{"formula": "(110) Ca3BN3 surface", "sg": "P4/mmm", "xc": "r2SCAN+rVV10", "ionization potential [eV]": 2.8}
{"formula": "CeHf3O8", "sg": "P-1", "xc": "derived from r2SCAN and from the RPA on formation and cohesion (on r2SCAN's orbitals)", "random-phase approximation energy of formation relative to the DFT value [eV per atom]": 0.039}
{"formula": "Na2Sn(BO3)2", "sg": "R-3", "xc": "DFT-r2SCAN", "shear elastic modulus [GPa]": 51, "Young's modulus E [GPa]": 129}
{"formula": "(0001) SiAsTe3 surface", "sg": "R-3", "xc": "r2SCAN+rVV10", "E_surf [J/m^2]": 0.1}
{"formula": "Ag2HgSnSe2S2", "sg": "C2", "xc": "r2SCAN+rVV10", "mean atomic volume [Å³/atom]": 26}
{"formula": "B3 beryllium sulfide", "xc": "diffusion Monte Carlo on cohesion (with LDA's fixed nodes, against r2SCAN+rVV10)", "DMC correction to E_coh [eV per atom]": -0.30}
{"formula": "β1-NiZn", "sg": "P4/mmm", "xc": "PBEsol+DMFT at 600 K with a fixed double counting, paramagnetic", "band gap of the paramagnetic state from DMFT [eV]": 0.0, "DMFT mass enhancement": 1.26, "γ_DMFT per f.u. [mJ/(mol K²)]": 1.6, "maximum instantaneous local moment along a single axis (DMFT) [Bohr magnetons]": 0.91, "maximum persistent local moment μ_loc (one Cartesian component, paramagnetic DMFT) [Bohr magnetons]": 0.03}
{"formula": "YZnGe", "sg": "P63/mmc", "xc": "DFT-r2SCAN", "mean atomic volume [Å³/atom]": 20}
{"formula": "Ge4SeS3", "sg": "P-1", "xc": "DFT-HSE06", "calculated lowest direct bandgap [eV]": 1.69, "calculated energy gap including spin-orbit interaction [eV]": 1.64}
{"formula": "(011) Co3Ga2Ge2 surface", "sg": "Immm", "xc": "DFT-r2SCAN", "work function [eV]": 4.7}
{"formula": "Ba2AgScO4", "sg": "P4/mmm", "xc": "DFT-HSE06", "calculated bandgap energy [eV]": 3.2}
{"formula": "SiF4 (silicon tetrafluoride)", "sg": "I-43m", "xc": "DFT-HSE06", "calculated lowest direct bandgap [eV]": 11.13}
{"formula": "CuPN2", "sg": "I-42d", "xc": "derived from r2SCAN and from AFQMC on cohesion (with the RPA's size correction)", "cohesive energy density (CED) by auxiliary-field QMC [eV/Å³]": 0.4699}
{"formula": "CdAsP", "sg": "Pna21", "xc": "DFT-HSE06", "formation enthalpy [eV per atom]": -0.1}
{"formula": "Sc5Sb3S", "sg": "P63/mcm", "xc": "DFT-r2SCAN", "N(EF) divided by the mean N(E) on the emptier side": 1.68, "average electronic DOS on the emptier side of EF [per eV per atom]": 0.37}
{"formula": "SrAl2S4 (strontium thioaluminate)", "sg": "Cccm", "xc": "DFT-HSE06", "calculated bandgap energy [eV]": 5.0}
{"formula": "Ba8Mn8O21", "sg": "Pm", "xc": "DFT-r2SCAN", "formation enthalpy [eV per atom]": -2.6}
{"formula": "Al2SbAs", "sg": "I-42d", "xc": "vdW-DF-cx", "magnetization M [μ_B/atom]": 0.0}
{"formula": "Ag8Se", "sg": "Cmmm", "xc": "DFT-r2SCAN", "formation enthalpy [eV per atom]": 0.0}
{"formula": "Na3MoO4", "sg": "Pmn21", "xc": "r2SCAN+U+rVV10", "maximum local magnetic moment [Bohr magnetons]": 0.45, "magnetic polarization J [T]": 0.00, "magnetic energy difference ΔE = E_other − EFM (lowest-energy other order) [meV per magnetic atom]": -5}
{"formula": "(120) K2Ag2SnSe4 surface", "sg": "P2/c", "xc": "r2SCAN+rVV10", "E_surf [J/m^2]": 0.4}
{"formula": "CaGe2 (calcium digermanide)", "sg": "P-3m1", "xc": "DFT-r2SCAN", "theoretical density [g/cm³]": 4.46, "E_compound − E_competing phases [meV per atom]": 25, "E_coh [eV per atom]": 3.82, "DOS at the Fermi level [per eV per atom]": 0.11}
{"formula": "(100) TaNiPt2 surface", "sg": "Pmmn", "case": "spin-restricted", "xc": "DFT-r2SCAN", "E_surf [J/m^2]": 2.2}
{"formula": "La2O", "sg": "Fd-3m", "xc": "DFT-r2SCAN", "maximum local magnetic moment [Bohr magnetons]": 0.12, "magnetic polarization J [T]": 0.18, "abs(P(EF)) [%]": 9}
{"formula": "(130) Zr3HgO surface", "sg": "Cmcm", "xc": "DFT-r2SCAN", "E_surf [J/m^2]": 1.5}
{"formula": "(130) Cs2SiP2 surface", "sg": "Ibam", "xc": "DFT-r2SCAN", "E_surf [J/m^2]": 0.2}
{"formula": "CsBeAsO4", "sg": "Pna21", "xc": "DFT-HSE06", "calculated bandgap energy [eV]": 6.2}
{"formula": "Mn2Ni", "sg": "Pnma", "xc": "DFT-r2SCAN", "theoretical density [g/cm³]": 7.21, "E_compound − E_competing phases [meV per atom]": 42, "E_coh [eV per atom]": 3.86, "DOS at the Fermi level [per eV per atom]": 0.38}
{"formula": "Ti4NbIn3", "sg": "I4/mmm", "xc": "DFT-r2SCAN", "shear elastic modulus [GPa]": 49, "Young's modulus E [GPa]": 128}
{"formula": "Ba3AlSb3", "sg": "Cmce", "xc": "DFT-r2SCAN", "magnetization M [μ_B/atom]": 0.0}
{"formula": "Ca2P2S6", "sg": "P21/c", "xc": "DFT-r2SCAN", "formation enthalpy [eV per atom]": -1.2}
{"formula": "anticotunnite lithium oxide", "xc": "DFT-r2SCAN", "mean atomic volume [Å³/atom]": 8, "measured": "Li2O (Fm-3m): volume 8.18 Å³/atom (diffraction)"}